Computed values

- orthorhombic barium beryllium oxide BaBeO2 in Cmce: HSEsol computed smallest valence-to-conduction band separation at the same k-point 5.69 eV, computed Eg (with SOC) 5.54 eV, calculated density 5.89 g/cm³
- hexagonal scandium niobium oxide ScNb3O6 in P6_3/mcm: DFT-HSE06 computed smallest valence-to-conduction band separation at the same k-point 1.64 eV
- Cu3VO4 in C2/c: r²SCAN+U computed smallest valence-to-conduction band separation at the same k-point 0.64 eV; vs experimental value: Cu3VO4 (I-42m): optical gap 1.17 eV (roughly, at an unstated temperature, by diffuse reflectance, on a powder)
- cubic ordered In0.75Al0.25As in P-43m: DFT-HSE06 computed smallest valence-to-conduction band separation at the same k-point 1.03 eV, computed Eg (with SOC) 0.91 eV
- NaSr2(SO4)(SeO4)(OH) in P3121: DFT-HSE06 computed smallest valence-to-conduction band separation at the same k-point 5.29 eV
- triclinic magnesium molybdenum sulfide MgMo3S4 in P1: DFT-HSE06 computed smallest valence-to-conduction band separation at the same k-point 2.05 eV, computed Eg (with SOC) 1.90 eV
- orthorhombic RaGeSi5N8 in Pmn2_1: DFT-HSE06 computed smallest valence-to-conduction band separation at the same k-point 4.31 eV, computed Eg (with SOC) 3.80 eV, calculated density 4.92 g/cm³, E_hull (compound itself excluded from the hull) 82 meV atom⁻¹
- tetragonal ordered Na0.5Li0.5AlTe2 in I-4: DFT-HSE06 computed smallest valence-to-conduction band separation at the same k-point 3.22 eV, computed Eg (with SOC) 3.00 eV
- trigonal cadmium metaarsenate in P-31m: r²SCAN+rVV10 computed smallest valence-to-conduction band separation at the same k-point 3.48 eV
- tetragonal gallium molybdenum oxide Ga2MoO6 in P4_2/mnm: DFT-HSE06 computed smallest valence-to-conduction band separation at the same k-point 2.00 eV, computed Eg (with SOC) 2.00 eV
- cubic Sc3Sb5O12 in I-43m: DFT-HSE06 computed smallest valence-to-conduction band separation at the same k-point 4.13 eV
- orthorhombic Na7O2(PO4) in Pna2_1: DFT-HSE06 computed smallest valence-to-conduction band separation at the same k-point 3.70 eV
- orthorhombic lithium iron nitride in Ibam: DFT-HSE06 computed smallest valence-to-conduction band separation at the same k-point 3.40 eV
- monoclinic SrBON in P2_1/c: DFT-HSE06 computed smallest valence-to-conduction band separation at the same k-point 4.76 eV, computed Eg (with SOC) 4.75 eV, calculated density 4.16 g/cm³, E_hull (compound itself excluded from the hull) 5 meV atom⁻¹
- rhombohedral ordered Ta7Te5.5Se7.5 in R3: DFT-r2SCAN computed smallest valence-to-conduction band separation at the same k-point 0.17 eV, computed Eg (with SOC) 0.00 eV
- rhombohedral scandium gallium telluride ScGaTe3 in R3m: DFT-HSE06 computed smallest valence-to-conduction band separation at the same k-point 0.77 eV, computed Eg (with SOC) 0.35 eV
- rhombohedral Sc(SH)S in R3m: DFT-HSE06 computed smallest valence-to-conduction band separation at the same k-point 3.74 eV
- rock-salt PbTe in Fm-3m: DFT-HSE06 computed smallest valence-to-conduction band separation at the same k-point 1.15 eV, computed Eg (with SOC) 0.19 eV; vs experimental value: smallest direct gap 0.32 eV (rocksalt, 300 K), band gap 0.3 eV (298 K)
- sulphotsumoite (Bi3Te2S): DFT-HSE06 computed smallest valence-to-conduction band separation at the same k-point 0.16 eV, computed Eg (with SOC) 0.06 eV
- Ca2BiSbO6 in P21/c: DFT-HSE06 computed smallest valence-to-conduction band separation at the same k-point 4.11 eV, computed Eg (with SOC) 3.12 eV
- monoclinic cesium lithium magnesium germanide Cs13LiMgGe16 in P2_1/c: DFT-HSE06 computed smallest valence-to-conduction band separation at the same k-point 1.86 eV, computed Eg (with SOC) 1.79 eV
- monoclinic TiSb2O6(OH)2 in C2/m: DFT-HSE06 computed smallest valence-to-conduction band separation at the same k-point 2.42 eV
- half-Heusler ErNiSb in F-43m: DFT-HSE06 (remark: 4f levels left out) computed smallest valence-to-conduction band separation at the same k-point 1.55 eV, computed Eg (with SOC) 0.41 eV
- α-quartz germania in P3_121: DFT-HSE06 computed smallest valence-to-conduction band separation at the same k-point 5.58 eV, calculated density 4.11 g/cm³, E_hull (compound itself excluded from the hull) 11 meV atom⁻¹; vs experimental value: band gap 6.6 eV (hexagonal, quartz type), density 4.228 g/cm³ (hexagonal, α-quartz type)
- rhombohedral K4Hg2PoSe in R-3m: DFT-HSE06 computed smallest valence-to-conduction band separation at the same k-point 2.11 eV, computed Eg (with SOC) 1.62 eV
- monoclinic scandium indium oxide ScIn7O12 in C2/c: DFT-HSE06 computed smallest valence-to-conduction band separation at the same k-point 2.97 eV, computed Eg (with SOC) 2.97 eV
- triclinic Na3CuNb2Sb2O12 in P-1: DFT-HSE06 computed smallest valence-to-conduction band separation at the same k-point 1.83 eV
- K3NaZr2Te6 in C2/m: r²SCAN+rVV10 computed smallest valence-to-conduction band separation at the same k-point 1.34 eV
- BAs3N in P1: DFT-HSE06 computed smallest valence-to-conduction band separation at the same k-point 2.05 eV, computed Eg (with SOC) 2.01 eV
- tetragonal beryllium silicon nitride in P4_12_12: DFT-HSE06 computed smallest valence-to-conduction band separation at the same k-point 6.63 eV, calculated density 3.14 g/cm³, E_hull (compound itself excluded from the hull) 28 meV atom⁻¹; vs experimental value: BeSiN2 (wurtzite, P63mc): density 3.12 g/cm³ (pycnometric)
- monoclinic CdIn3GeN5 in P2_1: DFT-HSE06 computed smallest valence-to-conduction band separation at the same k-point 1.19 eV, computed Eg (with SOC) 1.19 eV
- monoclinic Rb2Th4SbO4(AsO4)5 in C2: DFT-HSE06 computed smallest valence-to-conduction band separation at the same k-point 5.37 eV